With PBEsol, we obtain for trigonal Mg<sub>5</sub>ZnSe<sub>3</sub>Te<sub>3</sub> (space group P3m1, No. 156) a mean atomic volume of 28.8 Å³/atom.
With evGW0@r2SCAN, we obtain for trigonal BaCaAg<sub>2</sub>As<sub>2</sub> (space group P-3m1, No. 164) (-0.75% uniaxial strain parallel to [11-20]) a calculated band gap E<sub>g</sub> of 0.32 eV.
Calculations on VSnSe3Te (space group Pm) with HSE06+D3(BJ) yield a calculated band gap E<sub>g</sub> of 0.00 eV.
With r²SCAN, we obtain for hexagonal Ti<sub>2</sub>Sn (space group P6<sub>3</sub>/mmc, No. 194) ((10-10)-plane biaxial strain: +2.4%) a mean atomic volume of 18.7 Å³/atom. In experiments on unstrained Ti2Sn (P63/mmc), the volume is 17.81 Å³/atom (diffraction).
Calculations on CaNi3Si2 (space group P6/mmm) (-2% biaxial strain in the (10-10) plane) with OFR2 yield a density of states within about 0.2 eV of the Fermi energy of 0.598 states/eV per atom.
Calculations on rhombohedral Pb<sub>3</sub>MgSnSe<sub>5</sub> (space group R-3m, No. 166) (R-3m-ordered, unlike-pair fraction 33%) with HSE06 (remark: doubtful: it includes the strain energy of another functional's geometry) yield a ΔE vs. R3m order of 0.018 meV atom⁻¹.
With LDA, we obtain for hexagonal La<sub>3</sub>Ru<sub>2</sub>NiSn<sub>3</sub> (space group P-62m, No. 189) a ΔH<sub>f</sub> of -0.57 eV/atom.
Calculations on ScRh4In3 (space group R-3m) with vdW-DF3-opt1 yield a density of states within about 0.2 eV of the Fermi energy of 0.537 states/eV per atom.
With MS-B86bl, we obtain for tetragonal YRu<sub>4</sub>Si<sub>6</sub> (space group I-42m, No. 121) (remark: doubtful: it includes the strain energy of another functional's geometry) a ΔH<sub>f</sub> of -0.51 eV/atom.
Calculations on rhombohedral titanium nitride bromide (TiNBr) (space group R-3m, No. 166) with TASK (remark: doubtful: the differences between the cells may be largely numerical noise or rounding) yield an average electron effective mass of 1.26 m₀.
With MACE-MPA-0 (machine-learned potential), we obtain for tetragonal FeGa<sub>2</sub> (space group P4/mmm, No. 123) (remark: not the ground state) a compression modulus of 115 GPa.
With PBEsol, we obtain for SrTa4O11 (space group P6322) (+2% uniaxial strain along [1-100]) a mean atomic volume of 13.1 Å³/atom. Experimentally, unstrained SrTa4O11 (P6322) has a volume of 13.05 Å³/atom (295 K, diffraction).
Calculations on orthorhombic KCaNb<sub>2</sub>O<sub>6</sub> (space group Cmmm, No. 65) with optB88-vdW yield a density of states within about 0.2 eV of the Fermi energy of 0.180 states/eV per atom.
Calculations on monoclinic Ga<sub>2</sub>Al<sub>3</sub>AsSb<sub>4</sub> (space group Cm, No. 8) (+2% uniaxial strain parallel to [010]) with PET-OMat-S (machine-learned potential) yield a strain energy of 2.606 meV atom⁻¹ and a stress along the uniaxial loading direction (positive for tension) of 1.449 GPa.
With HSE06+D3(BJ), we obtain for trigonal Hf<sub>2</sub>VS<sub>2</sub>Se<sub>4</sub> (space group P-3m1, No. 164) (+1.6% uniaxial strain parallel to [0001]) a mean atomic volume of 21.7 Å³/atom.
Calculations on triclinic Sc<sub>2</sub>Al<sub>3</sub>SiGe (space group P-1, No. 2) ((001)-plane biaxial strain: +1.5%) with HSE03 yield a calculated band gap E<sub>g</sub> of 0.00 eV.
With PBEsol+DMFT, we obtain for cubic TiCrIrZn (space group F-43m, No. 216) (-3% uniaxial strain parallel to [001]) a maximum PM-phase persistent d-shell moment of 3.068 μ_B and a largest unscreened (instantaneous) d-shell local moment of 3.379 μ_B.
With r²SCAN, we obtain for tetragonal MnSnGe (space group I4mm, No. 107) (up-up-down-down antiferromagnetic order) a magnetization M of 0.00 μ_B/atom.
Calculations on MgZn2S3 (space group C2221) with SevenNet-0+D3(BJ) (machine-learned potential) yield a ΔE vs. I-4m2 order of 0.746 meV atom⁻¹.
With vdW-DF2, we obtain for WMoSSe3 (space group P21/m) a mean atomic volume of 23.0 Å³/atom.
Calculations on trigonal Fe<sub>2</sub>Co (space group P-3m1, No. 164) ((0001)-plane biaxial strain: -2.4%) with HSE12s yield a magnetization M of 2.62 μ_B/atom.
With HSE06, we obtain for vacancy-ordered double perovskite Rb<sub>2</sub>SeBr<sub>6</sub> (space group Fm-3m, No. 225) (pressurized to 2 GPa) an average electron effective mass of 0.32 m₀.
Calculations on rhombohedral CdHg<sub>2</sub>Zn<sub>2</sub>S<sub>5</sub> (space group R3m, No. 160) with Stillinger-Weber (force field) (remark: without LO-TO splitting) yield a highest-frequency Γ mode without LO–TO splitting of 447 cm^-1.
Calculations on trigonal YGeTaO<sub>6</sub> (space group P312, No. 149) with HSE06+BSE yield a lowest direct exciton binding energy of 0.602 eV, a first bright exciton energy E<sub>X</sub> of 4.673 eV, a reflectivity at 589 nm of 13.46 % and a refractive index at 589 nm of 2.159.
With r²SCAN, we obtain for tetragonal Ti<sub>8</sub>Ge (space group I4/mmm, No. 139) (+1% uniaxial strain parallel to [110]) a density of states within about 0.2 eV of the Fermi energy of 1.139 states/eV per atom, a strain energy of 0.411 meV atom⁻¹ and a stress along the uniaxial loading direction (positive for tension) of 0.780 GPa.
Calculations on orthorhombic PtTe<sub>5</sub> (space group Cmmm, No. 65) with MACE-MPA-0 (machine-learned potential) yield a mean atomic volume of 30.6 Å³/atom.
With r2SCAN+rVV10, we obtain for SnC2O4 (space group C2/c) (-1% biaxial strain in the (001) plane) a strain energy of 0.720 meV atom⁻¹ and a direction-averaged in-plane stress σ<sub>ip</sub> (positive for tension) of -0.534 GPa.
With BEEF-vdW, we obtain for triclinic Cd<sub>2</sub>GeSiAs<sub>4</sub> (space group P1, No. 1) (remark: doubtful: it includes the strain energy of another functional's geometry) a ΔH<sub>f</sub> of 0.01 eV/atom.
Calculations on trigonal Rb<sub>2</sub>CuNiCl<sub>6</sub> (space group P-3m1, No. 164) ((0001)-plane biaxial strain: +2%) with HSE06 yield a magnetization M of 0.30 μ_B/atom.
With LDA, we obtain for hexagonal LaTiZr<sub>6</sub> (space group P-6m2, No. 187) a calculated band gap E<sub>g</sub> of 0.00 eV.
With r²SCAN, we obtain for hexagonal plutonium trichloride (PuCl<sub>3</sub>) (space group P6<sub>3</sub>/mmc, No. 194) a ΔH<sub>f</sub> of -2.34 eV/atom. Experiment gives PuCl3 (P63/m) a formation enthalpy of -959.8 kJ/mol, or -2.487 eV/atom (solution calorimetry).
With PET-MAD-S 1.6 (machine-learned potential), we obtain for Ta4SnC2S (space group P-6m2) a ΔH<sub>f</sub> of -0.65 eV/atom.